DFT-LDA gives a (101)-oriented surface of CuAl2-type iron hemiboride (6.4 Å thick film) a mean density of states in a window of roughly ±0.2 eV centred on E$_F$ of 0.783 states/eV per atom, a spin polarization near the Fermi level of -35.16 % and a largest on-site spin moment of 2.671 μB.
optB88-vdW gives a La atom occupying a Zr lattice site in ordered Zr$_{0.5}$Ti$_{0.5}$Se$_2$ (space group P2/m) ((100)-oriented, in-plane biaxial strain of +2.4%, 1 of 4 sites doped) a mean density of states in a window of roughly ±0.4 eV centred on E$_F$ of 0.229 states/eV per atom.
GGA-PBEsol predicts that a (100)-oriented surface of ordered Ge$_{0.5}$Si$_{0.5}$O$_2$ (space group Cmmm) (9.1 Å thick film) has a surface energy per unit area of 1.39 J/m2.
GGA-PBE gives O substituting for N (next to 2 Nb and 4 Zr) in ZrNbN2 (space group Pmma) (25% O) a mean density of states in a window of roughly ±0.4 eV centred on E$_F$ of 0.310 states/eV per atom.
r2SCAN+D3(BJ) predicts that a sheet of ordered InTe$_{0.5}$Se$_{0.5}$ (space group R3m) (number of layers: 2) (remark: doubtful) has an E$_{vac}$ − E$_{CBM}$ of 4.13 eV.
GGA-PBE predicts that ordered Zn$_{0.2}$Cd$_{0.8}$S$_{0.2}$Se$_{0.4}$Te$_{0.4}$ (space group Cm) (remark: doubtful) has a reciprocal of the direction-averaged inverse hole effective mass of 0.514 m₀.
PET-OMat-S (machine-learned potential) gives a neutral Co-site vacancy in full-Heusler Co$_2$MnGa (32-atom cell, chemical potentials of the pure elements) a defect formation enthalpy ΔH$_f$ of 1.20 eV.
GGA-PBE predicts that the (001) surface of orthorhombic LaScO3 (space group Pnma) (5.6 Å film) has a theoretical E$_{gap}$ of 3.44 eV. Experiment gives bulk LaScO3 (Pnma) a band gap of 6.0 eV (onset of optical conductivity).
PET-MAD-S 1.6 (machine-learned potential) predicts that neutral interstitial B in elemental lithium (space group Fm-3m) (36-atom cell, chemical potentials of the pure elements) has a defect formation enthalpy ΔH$_f$ of 1.95 eV.
GGA-PBE gives Pd substituting for Li (site 1 of 2) in Li2TaNbO6 (space group R3) (1 in 8) a ΔE$_{sub}$ of 5.37 eV.
GGA-PBEsol gives ordered Cd$_{0.6}$Zn$_{0.4}$O (space group R-3m) a mean density of states in a window of roughly ±0.4 eV centred on E$_F$ of 0.028 states/eV per atom.
MACE-MPA-0 (machine-learned potential) gives wurtzite indium monoantimonide a V/N of 36.1 Å³/atom. In the lab, InSb (F-43m) shows a volume of 34.12 Å³/atom (diffraction).
PBE+D3(BJ) predicts that ordered Mg$_{0.25}$Zn$_{0.75}$SiN$_2$ (space group P1) has an electron band mass of 0.35 m₀.
GGA-PBEsol gives a N atom occupying an O lattice site (site 5 of 6) in ordered Sn$_{0.5}$Si$_{0.5}$O$_2$ (space group P2) (N doping level: 8.33%) an average distance from the dopant site to its nearest neighbor of 1.767 Å.
r²SCAN gives a Ga atom occupying an In lattice site in Y$_3$InN$_4$ (space group I4/mmm) (1 out of 4) a ΔE$_{sub}$ of 0.37 eV.
PBEsol+D3 predicts that a (100)-oriented surface of Na$_2$MgCl$_4$ (space group Pbam) (6.9 Å thick film) has a valence band maximum below the vacuum level of 6.67 eV.